First-principles data

Formula; Space group; System; Functional; Remark; Result; experiment
tetragonal zinc germanate(110) slab; I-42d; film thickness 10.1 Å; PBE; -; E_vac − E_CBM 6.02 eV; -
monoclinic Bi2Sb2S3Se3; Pm; P incorporated on the S sublattice (site 4 of 6), 8.33% P doping; PBE+D3(BJ); -; "unit cell dimension a 11.17 Å; cell parameter along the b axis 3.968 Å; lattice parameter c 11.46 Å; average distance from the dopant site to its 3 nearest neighbors 2.672 Å; volume change per atom -0.897 %"; -
trigonal chromium(III) iodide; P3112; -; PBE+D3(BJ); -; net magnetic moment μ 0.75 Bohr magnetons per atom; saturation moment per atom = 0.775 μB
rhombohedral Ga3Ge2; R-3m; neutral Ga vacancy (next to 6 Ga and 6 Ge), cell size N_atoms = 35; PBE; -; "average outward breathing displacement of the defect's nearest neighbours -0.099 Å; largest host-atom relaxation distance 0.156 Å"; -
tetragonal V2CO2; I-4m2; nanosheet, 3L; r2SCAN+rVV10; -; net magnetic moment μ 0.36 Bohr magnetons per atom; -
monoclinic HfZrN2; C2/m; -; PET-OMAD-S (machine-learned potential); -; cell volume per atom 11.6 Å3/atom; -
triclinic In6AlAs7; P1; -; SCAN; -; calculated HOMO-LUMO gap 0.183 eV; -
LiCu2F5; Cmcm; -; r2SCAN; -; cell volume per atom 12.0 Å3/atom; -
Ga2AlP2As; Imm2; -; PBE; doubtful: it includes the strain energy of another functional's geometry; E_f -0.47 eV atom⁻¹; -
triclinic HfZr3O8; P1; -; MACE-MPA-0 (machine-learned potential); -; E_f -3.56 eV atom⁻¹; -
hexagonal CaNi2Si; P63/mmc; Cu incorporated on the Ni sublattice, 1 out of 16; PBEsol; -; substitution energy 0.37 eV; -
In5GaN6; P3m1; neutral N vacancy (site 1 of 6), 36-atom cell, from the pure elements; PBE; -; formation enthalpy 1.58 eV; -
rhombohedral SbCrO3; R32; -; PBE+U; -; net magnetic moment μ 0.60 Bohr magnetons per atom; -
monoclinic WMoO6; Pm; nanosheet, 2L; rVV10; doubtful; E_vac − E_CBM 6.98 eV; -
trigonal WMoAl10; P312; Cd incorporated on the Al sublattice (site 2 of 5), 1 out of 30; PBE; -; average DOS within approximately ±0.4 eV of the Fermi level 0.230 states/eV per atom; -
monoclinic HfZrSe2Te2; P2/m; nanosheet, 1 ML; r2SCAN+D3(BJ); -; E_f -1.19 eV atom⁻¹; -
antimony(III) sulfide; -; I incorporated on the S sublattice (6-fold site) in a sheet, in-plane strain ε_xx = ε_yy = -0.5%, 16.7% I; HSEsol; doubtful; "cell spin magnetic moment 0.000 Bohr magnetons; maximum spin magnetic moment on a single atom 0.000 Bohr magnetons"; -
tetragonal Pd5InAs; P4/mmm; -; PBE; -; "unit cell dimension a 4.051 Å; lattice parameter c 7.083 Å"; a = 3.987, c = 6.985 Å (powder XRD)
triclinic Cd3AuP6; P-1; -; PBE+D3; -; calculated band-gap energy 0.00 eV; -
cubic iron(001) slab; Fm-3m; film thickness 8.5 Å; PBEsol; doubtful; work function φ 5.01 eV; Fe (Im-3m): work function = 4.67 eV ((001) face)
tetragonal PZT 50/50; I4mm; -; MS2; doubtful: it includes the strain energy of another functional's geometry; E_f -2.42 eV atom⁻¹; -
3R-MoS2; R3m; sheet, 1 layer; PBE+D3(BJ); -; cleavage energy 0.53 J m⁻²; -
orthorhombic barium carbonate; Pnma; -; HSE06@PBE; -; calculated band-gap energy 6.38 eV; -
rhombohedral MgLu2; R32; -; PBEsol; -; calculated band-gap energy 0.00 eV; -
diamond cubic silicon; Fd-3m; -; MACE-MPA-0 (machine-learned potential); -; "shear modulus (VRH average) 49.14 GPa; Young's modulus (Voigt–Reuss–Hill average) 123.9 GPa; single-crystal elastic constant C11 127.3 GPa; single-crystal elastic constant C12 65.86 GPa; single-crystal elastic constant C44 67.29 GPa; Voigt-Reuss-Hill Poisson ratio ν_VRH 0.261"; shear modulus = 63.7 GPa (300 K), Young's modulus = 160 GPa (300 K, nominal value), C11 = 165 GPa (cubic, single crystal, 298 K), C12 = 63.9 GPa (cubic, single crystal, 298 K), C44 = 79.6 GPa (diamond, single crystal, pure), Poisson's ratio = 0.27 (diamond, single crystal, 300 K)
orthorhombic PtSn4(001) slab; Ccce; film thickness 12.8 Å; PBEsol; -; average DOS within approximately ±0.2 eV of the Fermi level 0.476 states/eV per atom; -
CdI2-type platinum diselenide; -; -; LDA; -; average DOS within approximately ±0.2 eV of the Fermi level 0.260 states/eV per atom; -
monoclinic MnFe6(100) slab; C2/m; film thickness 4.4 Å; PBE; -; surface energy 2.66 J m⁻²; -
monoclinic InScAl2O6(010) slab; P21/c; film thickness 10.3 Å; PBE; -; "mean nearest-neighbour distance 1.853 Å; distance between the top and bottom atomic planes of the slab 9.211 Å; separation of the closest pair of atoms 1.733 Å"; -
rhombohedral manganese monoxide; R-3m; neutral Mn vacancy, cell size N_atoms = 28; HSE06; -; "calculated maximum gap around the Fermi energy 1.893 eV; calculated HOMO-LUMO gap 0.214 eV; cell spin magnetic moment 3 Bohr magnetons; maximum spin magnetic moment on a single atom 4.533 Bohr magnetons"; undoped MnO (Fm-3m): band gap = 3.6 eV
ZrRuSi2; Pmc21; (010) surface, 7.1 Å film; PBEsol; -; surface energy 2.69 J m⁻²; -
trigonal CdBrI; P3m1; nanosheet, 1 ML; PBE+D3; -; cleavage energy 0.20 J m⁻²; -